First-principles data

Task: estimate the optB88-vdW result for monoclinic VTaGe<sub>4</sub> (C2/m).
Answer: DOS within ~0.2 eV of E<sub>F</sub> 0.367 states/eV per atom

Q: What does r²SCAN give for Sr2TeS (P4/mmm)?
A: The volume is 33.0 Å³ per atom.

Q: What does r²SCAN give for tetragonal BaRuAs (P4/nmm)?
A: The volume is 29.2 Å³ per atom.

Q: What does r²SCAN+rVV10 give for tetragonal Ca<sub>2</sub>CrMoO<sub>8</sub> (I-4m2) (remark: doubtful: it includes the strain energy of another functional's geometry)?
A: The heat of formation is -2.64 eV atom⁻¹.

Q: What does PBEsol give for tetragonal ScPt<sub>8</sub> (I4/mmm)?
A: The elastic tensor component C<sub>33</sub> is 348.5 GPa, the elastic tensor component C<sub>44</sub> is 123.6 GPa, the Poisson's ratio (Hill) is 0.332, the aggregate compressional wave velocity V<sub>P</sub> is 4.472 km/s, the transverse acoustic velocity v<sub>T</sub> in polycrystalline form is 2.243 km/s and the Debye temperature from elastic wave velocities is 302.4 K.

Task: estimate the r²SCAN result for orthorhombic Ba<sub>2</sub>Bi<sub>3</sub> (Immm).
Answer: heat of formation -0.93 eV atom⁻¹

Task: estimate the HSE06 result for Ga6As5N (P31m).
Answer: volume 20.5 Å³ per atom

In the lab, MoCo3 (P63/mmc) shows a volume of 11.69 Å³/atom (diffraction).
Q: What does r²SCAN+rVV10 give for cubic MoCo<sub>3</sub> (Pm-3m)?
A: The volume is 11.2 Å³ per atom.

Task: estimate the HSE06 result for tetragonal Ni<sub>2</sub>PdIn (P4/mmm) (remark: doubtful: it relaxed to a cell whose proportions differ from the given one's by over 8%).
Answer: magnetic moment per atom 0.39 Bohr magnetons per atom

Task: estimate the optB88-vdW result for tetragonal IrPtCu (P4/nmm).
Answer: heat of formation -0.05 eV atom⁻¹

Q: What does r²SCAN+D3(BJ) give for rhombohedral Ti<sub>2</sub>CuAl<sub>3</sub> (R-3m) (+2.25% biaxial strain in the (11-20) plane, other dimensions held)?
A: The magnetic moment per atom is 0.31 Bohr magnetons per atom.

Task: estimate the PET-MAD-S 1.6+D3(BJ) (machine-learned potential) result for BSi2As (I-42d).
Answer: volume 16.0 Å³ per atom

As measured, unstrained Li2O (Fm-3m) has a volume of 8.19 Å³/atom (diffraction).
Task: estimate the r²SCAN+D3(BJ)-ATM result for cubic Li<sub>2</sub>O (Fm-3m) (+1.6% biaxial strain in the (110) plane).
Answer: volume 8.0 Å³ per atom

Q: What does r²SCAN+D3(BJ) give for tetragonal ordered ZnS<sub>0.8</sub>Te<sub>0.2</sub> (I-4m2)?
A: The heat of formation is -0.89 eV atom⁻¹.

Task: estimate the r²SCAN result for tetragonal TiAu<sub>2</sub> (I4/mmm) (+2.4% uniaxial strain along [100], other dimensions held).
Answer: computed energy gap 0.00 eV

Q: What does HSE06 give for gamma′-Pt<sub>3</sub>Al (-1.5% uniaxial strain along [111])?
A: The DOS within ~0.2 eV of E<sub>F</sub> is 0.543 states/eV per atom, the Fermi velocity averaged over the Fermi surface is 4.618 10⁵ m/s, the E<sub>strained</sub> − E<sub>unstrained</sub> is 2.890 meV/atom and the uniaxial stress (tension positive) is -4.531 GPa.

Q: What does r²SCANh give for tetragonal Cs<sub>2</sub>PtH<sub>2</sub> (I4/mmm)?
A: The computed energy gap is 2.36 eV.

Task: estimate the r²SCAN result for monoclinic ordered YSi<sub>0.75</sub>Ge<sub>0.25</sub> (Cm) (remark: without LO-TO splitting).
Answer: ω<sub>max</sub>(Γ) 328 cm⁻¹

Task: estimate the r²SCAN+D3(BJ) result for triclinic N<sub>4</sub>IBr<sub>3</sub>Cl<sub>4</sub> (P-1).
Answer: heat of formation -0.20 eV atom⁻¹

Q: What does PET-OMAD-S (machine-learned potential) give for rhombohedral Mg<sub>2</sub>Hg<sub>2</sub>Se<sub>3</sub>Te (R3m)?
A: The elastic tensor component C<sub>44</sub> is 10.48 GPa, the Poisson's ratio (Hill) is 0.370, the aggregate compressional wave velocity V<sub>P</sub> is 3.226 km/s, the transverse acoustic velocity v<sub>T</sub> in polycrystalline form is 1.467 km/s and the Debye temperature from elastic wave velocities is 160.2 K.

Q: What does HSEsol give for LiSr2AgO4 (P4/mmm) (-1.5% uniaxial strain along [001])?
A: The volume is 13.2 Å³ per atom.

Q: What does r²SCAN+SOC give for hexagonal BaRh<sub>2</sub>Ga<sub>3</sub> (P6/mmm)?
A: The heat of formation is -0.55 eV atom⁻¹.

Task: estimate the HISS+SOC result for monoclinic MgP<sub>2</sub>O<sub>6</sub> (C2/m) (remark: doubtful).
Answer: harmonic average of the effective mass of holes over crystal directions 1.774 m0

Q: What does WC give for orthorhombic Y<sub>2</sub>PdSi (Amm2) (remark: doubtful: the cell isn't fully relaxed)?
A: The volume is 21.8 Å³ per atom.

Task: estimate the PBEsol+DMFT result for tetragonal HfRh<sub>2</sub>Zn (I4/mmm) (on the lattice of TaRh2Zn).
Answer: max. long-lived d moment (PM state) 0.000 Bohr magnetons, largest instantaneous d-shell moment m<sub>inst</sub> 1.153 Bohr magnetons and m*/m<sub>band</sub> 1.044

Task: estimate the AM05 result for rhombohedral Ta<sub>4</sub>Mo<sub>3</sub> (R-3m) (on the lattice of V4Mo3).
Answer: DOS within ~0.2 eV of E<sub>F</sub> 0.478 states/eV per atom

Task: estimate the PBEsol result for half-Heusler HfRhBi.
Answer: elastic tensor component C<sub>44</sub> 55.23 GPa, Poisson's ratio (Hill) 0.324, aggregate compressional wave velocity V<sub>P</sub> 4.099 km/s, transverse acoustic velocity v<sub>T</sub> in polycrystalline form 2.094 km/s and Debye temperature from elastic wave velocities 252.1 K

Q: What does HSE06 give for tetragonal HfZrZnAg (P4mm)?
A: The DOS within ~0.2 eV of E<sub>F</sub> is 0.267 states/eV per atom and the Fermi velocity averaged over the Fermi surface is 5.933 10⁵ m/s.

Task: estimate the GW (G0W0 from r²SCAN) result for orthorhombic Pb<sub>6</sub>S<sub>2</sub>Te<sub>3</sub>Se (Amm2).
Answer: computed energy gap 0.79 eV

Q: What does r²SCAN give for rhombohedral Rb<sub>3</sub>Sc<sub>2</sub>AlSb<sub>3</sub>H<sub>3</sub> (R3)?
A: The volume is 29.9 Å³ per atom.

Q: What does SevenNet-l3i5 (machine-learned potential) give for monoclinic K<sub>4</sub>H<sub>2</sub>O<sub>2</sub>BrCl (Pm)?
A: The volume is 23.2 Å³ per atom.

Q: What does PBEsol give for tetragonal PtSO<sub>4</sub> (I-4)?
A: The static ε<sub>r</sub> is 6.5.